First-principles data

At the rev-vdW-DF2 level, trigonal GaAlB2N4 (space group No. 156) shows a mean density of states in a window of roughly ±0.2 eV centred on EF of 0.170 states/eV per atom.
According to PET-OMat-S (machine-learned potential), In2ScAlN4 (space group Pm) has a formation enthalpy of -0.71 eV per atom.
According to PBEsol, trigonal Te (space group P3121) has a V/N of 31.9 Å^3/atom. Experimentally, Te (P3121) has a volume of 33.94 Å³/atom (diffraction).
At the PBE level, monoclinic Zr2TiNiSi4 (space group No. 6) shows a formation enthalpy of -0.62 eV per atom.
According to PBEsol, tetragonal YAl7N8 (space group No. 123) has a V/N of 9.3 Å^3/atom.
At the r2SCAN level, L12 Ni3Pt shows a mean density of states in a window of roughly ±0.2 eV centred on EF of 1.225 states/eV per atom, a spin polarization near the Fermi level of -75.55 %, a VRH shear modulus G of 93.56 GPa, a Young's modulus (Voigt–Reuss–Hill average) of 246.4 GPa, a C11 of 321.7 GPa and a C12 of 175.3 GPa.
According to PBEsol, orthorhombic Na2ZnSnO4 (space group No. 20) (in the Na2ZnGeO4 lattice) has a calculated minimum direct energy gap of 1.820 eV.
According to PBE, cubic LiGa2 (space group No. 225) has a C44 of 6.94 GPa, a Drude plasma energy ħω_p averaged over directions of 9.096 eV, a product of resistivity and electron mean free path, averaged over directions of 7.320 10⁻¹⁶ Ω m², a Poisson's ratio νH in the Hill approximation of 0.417 and a vL (polycrystal) of 3.099 km/s.